* intermetallic Ba₂ZnSn(010) slab (space group P2₁/m), slab thickness = 9.6 Å: HISS IP 2.62 eV
* SrCuGaN (strontium copper gallium nitride) (space group P4/nmm): PBEsol lowest zone-center optical phonon frequency (negative if imaginary) 85.19 cm^-1
* BaSrGa₄O₈ (barium strontium gallium oxide) (space group Imm2), neutral Ga-site vacancy, 28-atom supercell: DD-PBE0 (remark: doubtful: the run may have ended in a false, metastable or unconverged electronic or spin state) computed max. energy gap near EF 2.741 eV, computed HOMO-LUMO gap 2.741 eV, largest single-site spin moment (m_max) 0.742 Bohr magnetons
* reidite (zirconium silicate), Co atom occupying a Si lattice site, substitution level 1/4: B1WC computed max. energy gap near EF 1.987 eV, computed HOMO-LUMO gap 1.755 eV, total spin magnetic moment of the cell 4.999 Bohr magnetons, largest single-site spin moment (m_max) 3.178 Bohr magnetons [measured: undoped ZrSiO4 (I41/amd): band gap 7.1 eV (estimate from synchrotron-excited luminescence spectra)]
* Ni8N (space group Fm-3m), (111) surface, 8.2 Å film: r2SCAN net spin moment 0.52 μ_B/atom
* Hf₅Te₄ (hafnium telluride) (space group I4/m), S atom occupying a Te lattice site, substitution level 1/12: r2SCAN electronic DOS in a window of about ±0.4 eV centered on the Fermi energy 0.541 states/eV per atom
* BaMg2Ag4Zn (space group R-3m), (11-20) surface, 9.2 Å film: PBEsol work function 3.49 eV
* RbO₈ (rubidium oxide) (space group C2/m), (100) slab, slab thickness = 7.0 Å: r2SCAN work function 5.12 eV